How well do first-principles methods describe LaCuSi (P63/mmc)?

### Lattice constant a
| source | value | notes |
|---|---|---|
| measured | 4.265 Å | diffraction |
| DFT-PBEsol | 4.18 Å | calculated |
| DFT-r2SCAN | 4.219 Å | calculated |

### Volume
| source | value | notes |
|---|---|---|
| measured | 21.41 Å³/atom | diffraction |
| PET-MAD-S 1.6 (machine-learned potential) | 21.48 Å³/atom | calculated |
| DFT-r2SCAN | 21.51 Å³/atom | calculated |
| DFT-PBEsol | 20.71 Å³/atom | calculated |
| MACE-MPA-0 (machine-learned potential) | 21.68 Å³/atom | calculated |
| HISS | 21.57 Å³/atom | calculated |
| PET-OMat-S (machine-learned potential) | 21.43 Å³/atom | calculated |
| PBEsol+U | 20.72 Å³/atom | calculated |
| DFT-PBE | 21.63 Å³/atom | calculated |
| DFT-HSE06 | 21.58 Å³/atom | calculated |
| r2SCAN+rVV10 | 21.28 Å³/atom | calculated |
| DFT (LDA) | 20.26 Å³/atom | calculated |

### Lattice constant c
| source | value | notes |
|---|---|---|
| measured | 8.154 Å | diffraction |
| DFT-r2SCAN | 8.374 Å | calculated |
| DFT-PBEsol | 8.208 Å | calculated |